PbZn₂CdSe₂Te₂ (Cm); r²SCAN; formation energy -0.56 eV per atom
Ag₃NbSeTe₃ (R3m), in the K₃NbSeTe₃ lattice; r²SCAN (remark: doubtful); mean electronic relative permittivity 6.820; long-wavelength refractive index (mean over directions) 2.611
YAg₂Si₂ (I4/mmm); optB88-vdW (remark: doubtful: it includes the strain energy of another functional's geometry); formation energy -0.37 eV per atom
Rb₂Zn₂OS₂ (C2/m); HISS; volume 22.0 Å³ per atom
HfS (I41md), -3% biaxial strain in the (001) plane; MACE-MPA-0+D3(BJ) (machine-learned potential); lowest optical phonon at the zone centre (negative if imaginary) 101.9 cm⁻¹
Mo₃S₄Se₂ (Cm); r²SCAN+rVV10; mean distance from the Mo site to its 6 nearest neighbours 2.474 Å
CoMo₃ (Immm), uniaxial [001] strain of +1%; SevenNet-l3i5 (machine-learned potential); lowest optical phonon at the zone centre (negative if imaginary) 71.85 cm⁻¹
Ir₃Si₂ (P-3m1); SCAN; density of states within about 0.2 eV of the Fermi level 0.186 states/eV per atom
ordered AlP₀.₅As₀.₅ (P-4m2), under biaxial strain of -2% in the (110) plane; PBEsol+D3; volume 21.0 Å³ per atom
CsHHfF₆ (P1), in the TlHHfF₆ lattice; GGA-PBEsol; mean distance to the nearest neighbour 1.773 Å; mean distance from the Cs site to its 7 nearest neighbours 3.012 Å
ZrRu2Sn (Fm-3m), +1% biaxial strain in the (001) plane; rev-vdW-DF2; density of states within about 0.2 eV of the Fermi level 0.116 states/eV per atom; energy relative to the unstrained cell 3.770 meV/atom; mean in-plane stress, positive in tension 3.488 GPa
SrZnGaN (P4/nmm); SCAN (remark: doubtful); density of states within about 0.2 eV of the Fermi level 0.263 states/eV per atom
Ti₅In (P-62m), under biaxial strain of -0.5% in the (0001) plane; LDA; density of states within about 0.2 eV of the Fermi level 0.997 states/eV per atom
orthorhombic CuGeO3 (Pmma); HSE06+D3(BJ) (remark: not the ground state); formation energy -1.31 eV per atom
CdBr3 (C2); GGA-PBEsol; lowest optical phonon at the zone centre (negative if imaginary) 22.91 cm⁻¹
ordered PbS₀.₂Se₀.₈ (I4/mmm); LDA (remark: doubtful: the gap is so narrow that the bands may be inverted); hole mass (harmonic mean over directions) 0.113 m_e
Pb₂HfO₄ (P4₂/mbc); r²SCAN (remark: without LO-TO splitting); highest zone-center phonon 651 cm⁻¹
KRhF₆ (R-3), at 20 gigapascals; r²SCAN; lattice constant a 6.696 Å; lattice constant c 6.430 Å; density 5.107 g/cm³; mean distance to the nearest neighbour 1.928 Å; shortest distance from Rh to its first shell of neighbours 1.844 Å; longest distance from Rh to its first shell of neighbours 1.844 Å; vs lab value: KRhF6 (R-3) at ambient pressure: a = 7.406, c = 7.271 Å (single crystal, 158 K, single-crystal XRD)
Au₂CdSiS₄ (Pmn2₁); HSE (remark: doubtful: it includes the strain energy of another functional's geometry); formation energy -0.40 eV per atom
BaFeSO (P2₁/m); GGA-PBEsol (remark: doubtful: it relaxed to a cell whose proportions differ from the given one's by over 8%); magnetic moment 0.00 μB per atom
HfZrAl (P6₃/mmc); GGA-PBEsol; bulk modulus 114 GPa
Cr₂NiAu₃Pd₂ (Fmmm); GGA-PBEsol; energy of mixing from CrAu2Pd and CrNi2Pd in the P4/mmm structure 47.49 meV/atom; Poisson's ratio (Hill average) 0.328; longitudinal speed of sound in a polycrystal 4.455 km/s; transverse speed of sound in a polycrystal 2.255 km/s; elastic Debye temperature 306.8 K
BaCaAu₂AsP (C2/m); GGA-PBEsol; transverse speed of sound in a polycrystal 2.137 km/s; elastic Debye temperature 248.3 K
Ag₃TaSe₄ (P-43m); GGA-PBEsol; static dielectric constant 6.1
Al₃GaSnAs₂Se (Cm); HSE; density 4.150 g/cm³; mean distance to the nearest neighbour 2.502 Å; lattice constant a 8.231 Å; lattice constant b 8.234 Å; lattice constant c 7.149 Å; β of the conventional cell 124.6 °
Ba₃In₄O₉ (R-3); MACE-MPA-0 (machine-learned potential); bulk modulus 103 GPa
Cu2CoIrS4 (Pm); r²SCAN; mean distance from Co to its 6 nearest neighbours 2.286 Å
Sr₂PdZnN (P4/mmm); GGA-PBEsol; phonon-limited resistivity at 300 K 28.3 μΩ cm
Nb3W2Mo (P2/m), +2.25% uniaxial strain along [001], other dimensions held; r²SCAN (remark: without LO-TO splitting); highest zone-center phonon 233 cm⁻¹
WMoIrAl (Pmmm); GGA-PBEsol (remark: without LO-TO splitting); highest zone-center phonon 347 cm⁻¹
YCu3As2 (P-3m1); GGA-PBEsol; volume 15.7 Å³ per atom
CdZnSSe (P3m1); r²SCAN (remark: without LO-TO splitting); highest zone-center phonon 329 cm⁻¹